Computed values

compound, space group, system, functional, remark, result, experiment
TiNb2V2N5, P3m1, -, DFT (LDA), doubtful: it includes the strain energy of another functional's geometry, formation energy from the elements -1.58 eV/atom, -
Y4Te3, No. 166, -, DFT-PBEsol, -, mass density 5.971 g/cc; mean NN distance 3.020 Å; a 4.123 Å; unit-cell parameter c 41.85 Å; average Y-site bond length (first coordination sphere) 3.030 Å, -
Mn3N, No. 182, -, MACE-MPA-0 (machine-learned potential), not the ground state, lowest zone-center optical phonon frequency (negative if imaginary) 122.0 cm^-1, -
Cr2WO8, No. 164, -, r2SCAN+rVV10, -, electronic DOS in a window of about ±0.4 eV centered on the Fermi energy 0.311 states/eV per atom, -
MoScN3, No. 40, -, PET-MAD-S 1.6 (machine-learned potential), without LO-TO splitting, maximum zone-center phonon frequency (no LO-TO splitting) 917 cm^-1, -
SnPbTeSe, No. 11, +3.6% shear strain between [100] and [010], DFT-PBEsol, without LO-TO splitting, maximum zone-center phonon frequency (no LO-TO splitting) 125 cm^-1, -
Zn3Au2IrZr3, No. 189, -, DFT-PBEsol, -, lowest zone-center optical phonon frequency (negative if imaginary) 57.58 cm^-1; basal-plane resistivity due to electron-phonon scattering at 300 K 111.4 μΩ·cm; phonon contribution to the c-axis resistivity at 300 K 31.56 μΩ·cm; electron-phonon interaction constant lambda 0.606; 300 K electron mean free path 3.884 nm, -
La2Ru2Zn, Immm, -, DFT-PBEsol, -, formation energy from the elements -0.21 eV/atom, -
NaO (sodium peroxide), No. 194, at 3 GPa, mBEEF, -, volume 11.6 Å3/atom, NaO (P-62m) at ambient pressure: volume = 12.40 Å³/atom (diffraction)
BaSr3N4Cl2, P1, -, DFT-HSE06, "doubtful: a missing or small moment may come from starting with too little spin, or none", electronic DOS in a window of about ±0.4 eV centered on the Fermi energy 0.149 states/eV per atom, -
GaRh2Mn, No. 225, +0.75% uniaxial strain along [001], LDA+SOC, -, net magnetization 1.02 μB/atom, -
MoSSe, No. 8, -, CHGNet 0.3.0+D3(BJ) (machine-learned potential), without LO-TO splitting, maximum zone-center phonon frequency (no LO-TO splitting) 379 cm^-1, "MoSSe (P3m1): highest zone-centre phonon = 442 cm⁻¹ (film, 1 layer, 10 K, Raman)"
V2MgS2O4, No. 12, -, DFT-r2SCAN, doubtful, harmonic average of the effective mass of holes over crystal directions 4.494 m_e, -
epsilon-Ag3Sn, Pmmn, -, DFT-r2SCAN, -, lowest zone-center optical phonon frequency (negative if imaginary) 62.76 cm^-1, -
In3YO6, No. 146, -, DFT-r2SCAN, -, volume 13.2 Å3/atom, -
Cu3Si, Pmmm, -, DFT-r2SCAN, -, volume 11.8 Å3/atom, -
La2YGa, P4/mmm, -, DFT-HSE06, -, bulk modulus B_0 41 GPa, -
tetragonal strontium carbide, -, +1.2% biaxial strain in the (110) plane, SevenNet-l3i5 (machine-learned potential), -, volume 19.7 Å3/atom, unstrained SrC2 (I4/mmm): volume = 19.09 Å³/atom (diffraction)
LiHfNO, Pmmn, -, BLYP, -, formation energy from the elements -2.41 eV/atom, -
Zn4YBa, No. 71, on the lattice of CaYZn4, DFT-r2SCAN, -, mean NN distance 2.722 Å; mean Ba-site bond distance (CN = 12) 3.171 Å, -
enargite (Cu3AsS4), -, -, rev-vdW-DF2, -, electronic DOS in a window of about ±0.4 eV centered on the Fermi energy 0.197 states/eV per atom, -
Pb2CsF5, No. 139, "+1.6% uniaxial strain along [100], other dimensions held", HSE06+BSE, -, refractive index at 589 nm including excitonic effects 2.013, -
Al2VZr, No. 139, -, DFT-PBEsol, -, electronic DOS in a window of about ±0.2 eV centered on the Fermi energy 0.608 states/eV per atom; mean Fermi velocity ⟨v_F⟩ 3.827 10⁵ m/s; Voigt–Reuss–Hill shear modulus 60.60 GPa; polycrystalline Young's modulus (Hill) 156.8 GPa; stiffness matrix element C11 167.7 GPa; stiffness matrix element C12 124.6 GPa, -
AuYTe2, No. 166, -, DFT (LDA), -, lowest zone-center optical phonon frequency (negative if imaginary) 26.69 cm^-1, -
Zr4Te3Se, No. 5, -, PET-OMat-S (machine-learned potential), without LO-TO splitting, maximum zone-center phonon frequency (no LO-TO splitting) 232 cm^-1, -
LuCu4In, F-43m, +1.2% biaxial strain in the (001) plane, r2SCAN+SOC, -, "electronic DOS in a window of about ±0.2 eV centered on the Fermi energy 0.104 states/eV per atom; E_strain 2.638 meV/atom; average in-plane normal stress (+ tensile, − compressive) 2.307 GPa", -
Sn4PbMgSeS5, No. 6, -, DFT-HSE06, doubtful: it includes the strain energy of another functional's geometry, mixing enthalpy with respect to P2/m MgPbSn4Se6 and P2/m MgPbSn4S6 2.387 meV/atom, -
TiBaAs2, No. 194, +2.4% biaxial strain in the (0001) plane, TM, doubtful, E_strain 7.064 meV/atom, -
Co2GaTa, No. 139, -, PBEsol+SOC, -, electronic DOS in a window of about ±0.4 eV centered on the Fermi energy 0.557 states/eV per atom; maximum local spin moment 0.961 Bohr magnetons; maximum magnitude of the site-projected orbital moment 0.057 Bohr magnetons, -
Ge2Sb2Se5, R3m, -, DFT-HSE06, -, theoretical band gap E_g 0.31 eV, -
YGaO3, Pcca, -, r2SCAN+D3(BJ)-ATM, -, average electron effective mass 0.39 m_e, -
MgTi2O5, Cmcm, on the lattice of MgHf2O5, HSE06+BSE, -, E_B of the lowest-lying direct exciton 0.792 eV; spectral position of the lowest-energy bright exciton 3.522 eV; refractive index at 589 nm including excitonic effects 2.305, "unstrained MgTi2O5 (Cmcm): refractive index = 2.11 (at 589 nm, least principal value)"